DFT results

Formula & Symmetry & experimental value & Functional & Volume [Å³/atom] \\
\hline
Zn2NbHf2 & C2/m, no. 12 & - & DFT-r2SCAN & 18.0 \\
Rh12BaSi6 & R-3m, no. 166 & - & DFT-r2SCAN & 15.4 \\
Bi3In13 & Amm2, no. 38 & - & DFT-r2SCAN & 27.9 \\
FeSc4Cl5 & P42/nnm & - & DFT-r2SCAN & 21.6 \\
NaAg4F7 & P1 & - & DFT-r2SCAN & 14.0 \\
C4H8N2O2S & P-1, no. 2 & volume = 9.64 Å³/atom (173 K, diffraction) & r2SCAN+rVV10 & 9.1 \\
fluorite plutonia & - & volume = 13.09 Å³/atom (diffraction) & r2SCAN+U & 13.2 \\
RuSc3Si3 & C2/m, no. 12 & - & DFT-r2SCAN & 17.4 \\
NaNd2CuS4 & Cmcm & - & DFT-r2SCAN & 23.6 \\
MnHgIO6 & C2, no. 5 & - & DFT-r2SCAN & 12.7 \\
InK2CsAs2 & Ibam, no. 72 & - & r2SCAN+rVV10 & 36.0 \\
Al5Si & Cm & - & DFT-r2SCAN & 15.6 \\
Al2Ir2Co3Ti & P-4m2, no. 115 & - & DFT-r2SCAN & 13.0 \\
Bi2Sc2Rb2S & I4/mmm, no. 139 & - & r2SCAN+rVV10 & 32.6 \\
dititanium trioxide & Cc, no. 9 & Ti2O3 (R-3c): volume = 10.53 Å³/atom (diffraction) & r2SCAN+U & 11.4 \\
C24H24I2S2Si2 & P-1 & volume = 12.04 Å³/atom (293 K, diffraction) & r2SCAN+rVV10 & 11.5 \\
TaZrMg & Cmme, no. 67 & - & DFT-r2SCAN & 20.9 \\
ZrScSeS & R3m, no. 160 & - & DFT-r2SCAN & 18.9 \\
PtRhZr4 & I422, no. 97 & - & DFT-r2SCAN & 20.0 \\
Ni2LaCaSb2 & P63/mmc, no. 194 & - & DFT-r2SCAN & 23.3 \\
Rb2HgHF6 & C2/m, no. 12 & - & DFT-r2SCAN & 16.4 \\
Ga2PdSr3 & Pnma, no. 62 & - & DFT-r2SCAN & 30.9 \\
NiCrP2 & Pmc21, no. 26 & - & DFT-r2SCAN & 12.3 \\
Sn4VHf & I4/mcm, no. 140 & - & DFT-r2SCAN & 22.6 \\